First-principles data

| formula | symmetry | case | method | result | lab value |
|---|---|---|---|---|---|
| LaOsO3 | Pnma | - | r2SCAN | formation energy per atom -2.18 eV/atom | - |
| (0001)-oriented Pb2MgCl6 surface | P-3, No. 147 | - | r2SCAN+rVV10 | IP 7.38 eV | - |
| (0001)-oriented AlGeS3 surface | R-3, No. 148 | - | r2SCAN+rVV10 | IP 6.26 eV | - |
| CoNi9 | Cmc21, No. 36 | - | r2SCAN | volume per atom 10.6 Å3/atom | - |
| NiCuIn3 | P3m1 | (11-20) surface, no spin | r2SCAN+rVV10 | surface energy per unit area 1.02 J m⁻² | - |
| LiGaAl2O2N2 | Pmc21, No. 26 | - | HSE06 | calculated smallest valence-to-conduction band separation at the same k-point 4.86 eV | - |
| Zr4Co7Sn4 | P-43m, No. 215 | - | r2SCAN | bulk elastic modulus 150 GPa | - |
| Ta28HgTe4Se4 | P-42m, No. 111 | - | r2SCAN+rVV10 | formation energy per atom -0.24 eV/atom | - |
| NaLiBe3O4 | I4/m | neutral O vacancy | r2SCAN | vacancy-induced change in total magnetic moment 0.00 μ_B | - |
| Sr3YbO4 | Pm-3m, No. 221 | - | HSE06 | calculated smallest valence-to-conduction band separation at the same k-point 1.74 eV; calculated band gap with SOC 1.13 eV | - |
| K9Ti5ON9 | Ima2, No. 46 | - | r2SCANh | calculated VBM–CBM gap 2.93 eV | - |
| Ti13Ta4O4N15 | P-3m1, No. 164 | - | r2SCAN | volume per atom 10.1 Å3/atom | - |
| NbCoNi14Cu14H16 | P4 | - | r2SCAN | maximum atomic magnetic moment μ_max 1.56 μ_B; J_s 0.00 T; unsigned degree of spin polarisation at E_F 0.00 %; energy gain of the FM state over the most stable alternative spin configuration -5 meV per magnetic atom | - |
| ordered CuGaTe1.5Se0.5 | C2, No. 5 | - | r2SCAN+rVV10 | volume per atom 25.5 Å3/atom | - |
| (110)-oriented IrSnSb surface | F-43m, No. 216 | - | r2SCAN | workfunction 4.64 eV | - |
| BaSi3O7 | Ama2, No. 40 | - | derived from the study of a defect (r2SCAN, against HSE06's band edges), and from the study of self-trapping (r2SCAN, with the carrier's self-interaction removed) | hole-to-proton replacement energy -1.25 eV | - |
| cobalt sulfoantimonide | P213, No. 198 | - | r2SCAN | shear modulus 93 GPa; Young's modulus of elasticity 221 GPa | - |
| Hg3Te2Cl2 | I213 | - | HSE06 | calculated VBM–CBM gap 2.78 eV | band gap = 2.6 eV |
| Ag3InF6 | R-3, No. 148 | - | DD-RSH-CAM with spin-orbit coupling | calculated DD-RSH-CAM minimum direct gap minus fundamental gap 0.04 eV | - |
| YBi2O4Cl | P4/mmm, No. 123 | - | the study of doping limits (r2SCAN, against HSE06's band edges) | p-type dopability limit above the valence band edge 0.95 eV; n-type doping limit (E_CBM − E_F) -0.77 eV | - |
| (001)-oriented molybdenum(VI) sulfide surface | P21/m, No. 11 | - | r2SCAN+rVV10 | surface energy per unit area 0.19 J m⁻² | - |
| Tl2GeO3 | P63/m, No. 176 | - | r2SCAN | bulk elastic modulus 12 GPa | - |
| (01-18)-oriented NaHfTi2N4 surface | R-3m, No. 166 | - | r2SCAN | surface energy per unit area 1.10 J m⁻² | - |
| Ca5Si3 | I4/mcm, No. 140 | - | r2SCAN | volume per atom 26.9 Å3/atom | volume = 27.13 Å³/atom (diffraction) |